Computed values

compound & space group & system & functional & remark & result & expt. \\
\hline
NiIr & Pmmn & 2 + 2 superlattice & PET-OMat-S (machine-learned potential) & - & formation energy per atom -0.01 eV per atom & - \\
HfSeTe & - & nanosheet & PET-OMat-S (machine-learned potential) & doubtful: it includes the strain energy of another functional's geometry & formation energy per atom -1.08 eV per atom & - \\
InPN₂ & - & nanosheet, parallel bilayer, N-on-In stacking & PBE+D3(BJ) & - & lattice constant a 2.990 Å; average nearest-neighbour interatomic distance 1.812 Å; thickness excluding van der Waals radii 10.94 Å; centre-to-centre interlayer spacing 7.202 Å & - \\
LaNi2Ge2 & I4/mmm & - & PET-OMat-S (machine-learned potential) & - & formation energy per atom -0.69 eV per atom & - \\
Pb2Sn2S2TeSe & Pm & 1 + 1 superlattice & HSE03 & doubtful: the step to a band edge, which was taken from another method's bands, may not hold here & calculated E_gap 0.00 eV & - \\
WO₂ & - & nanosheet, 2L, θ = 180°, O atop O & rev-vdW-DF2 & - & E_vac − E_CBM 5.26 eV & - \\
Hf₂Co₄SiGe & P4/mmm & SL with (m, n) = (1, 1) & MACE-MPA-0 (machine-learned potential) & - & bulk modulus B0 185 GPa & - \\
InAlAsP & Pmm2 & - & PBEsol & - & mh* (harmonic average over directions) 0.177 m₀ & - \\
zinc-blende AlP & - & - & PBE & - & calculated E_gap 1.63 eV & band gap 2.52 eV (0 K, indirect) \\
CuAu-ordered Ga2PAs & P-4m2 & - & LDA & - & conduction-band effective mass 0.07 m₀ & - \\
CoCuP4 & P-1 & - & MACE-MPA-0 (machine-learned potential) & - & bulk modulus B0 120 GPa & - \\
Bi2Te3 & - & sheet & LDA & - & E_vac − E_CBM 4.61 eV & - \\
HfTiCN & P3m1 & 1 + 1 superlattice & MACE-MPA-0 (machine-learned potential) & - & mean atomic volume 11.1 Å³ per atom & - \\
PtSe₂ & - & nanosheet, bilayer, parallel stacking, Se above subsurface Se & PBE+D3(BJ) & - & ionization energy 4.79 eV & - \\
Mg₃As₂ & Pn-3m & - & PBEsol & - & lattice constant a 6.161 Å; crystal density 3.163 g/cm3; average nearest-neighbour interatomic distance 2.668 Å; average bond length from As to its 6 closest atoms 2.668 Å & a = 6.1 Å (diffraction); Mg3As2 (Mn2O3 type, Ia-3): density 3.138 g/cm³ (X-ray) \\
Fe₂PdPtNi₄ & Pmm2 & SL with (m, n) = (1, 1) & LAK & - & D(E) averaged from about 0.4 eV below to about 0.4 eV above EF 0.552 states/eV per atom; near-EF spin polarization -58.87 %; largest atomic spin magnetic moment 3.384 μB & - \\
WSe2 & - & sheet, two layers, turned 180°, Se over Se & PBE & - & ionization energy 4.99 eV & - \\
AlVSe₂S₂ & P2/m & SL with (m, n) = (2, 2) & PBE+D3(BJ) & - & total magnetic moment per atom 0.05 Bohr magnetons per atom & - \\
VCoCuAl & P4mm & - & r2SCAN & - & D(E) averaged from about 0.4 eV below to about 0.4 eV above EF 0.619 states/eV per atom; near-EF spin polarization 18.73 %; largest atomic spin magnetic moment 0.867 μB & - \\
TiMo₂RuN₂ & Imm2 & - & rev-vdW-DF2 & doubtful: it includes the strain energy of another functional's geometry & formation energy per atom -0.60 eV per atom & - \\
Cd₂SSe & P3m1 & - & WC & - & calculated E_gap 0.65 eV & - \\
InGaSe2 & - & sheet, two layers, parallel, Se over In & PBE0@PBE & - & calculated E_gap 2.28 eV & - \\
Hf3Zr3C2N2 & Pm & 1 + 1 superlattice & LDA & - & formation energy per atom -1.29 eV per atom & - \\
GeBi₂SeTe₃ & - & nanosheet & HSE06 & - & calculated E_gap 0.48 eV & - \\